When Si3N4 (cubic spinel, Fd-3m) is measured, the band gap is 4.8 eV (powder, soft X-ray absorption and emission spectroscopy).
Q: What does HSE06@PBE give for β-Si3N4 [P6_3/m]?
A: The calculated smallest direct gap is 5.961 eV.

Q: What does PBEsol give for SbVS4 [P3m1] (remark: doubtful: it includes the strain energy of another functional's geometry)?
A: The formation energy is -0.4 eV/atom.

Q: What does vdW-DF-C09 give for Li2CrF6 [P4_2/mnm]?
A: The largest spin moment on one atom is 1.835 μB.

Q: What does PET-OMAD-S (machine-learned potential) give for ZrTiN2 [R-3m] (ε_biax = -1.5% in the (0001) plane)?
A: The volume is 10 Å³/atom.

Experiment gives CoSi2 (Fm-3m) a volume of 12.87 Å³/atom (diffraction).
Q: What does rSCAN give for fluorite-type CoSi2?
A: The volume is 12 Å³/atom.

As measured, unstrained SiC (8-layer polytype, P63mc) has a volume of 10.34 Å³/atom (diffraction).
Task: estimate the PBE result for 8H-SiC (under uniaxial strain of +0.8% in the [1-100] direction).
Answer: volume 11 Å³/atom

Task: estimate the PBE result for MgCd2ZnTe4 [Cm].
Answer: volume 34 Å³/atom

Q: What does r2SCAN give for a free-standing 2D crystal of CaSnSe2Te (using the PbSnSe2Te cell parameters) (remark: doubtful)?
A: The work function is 5.4 eV.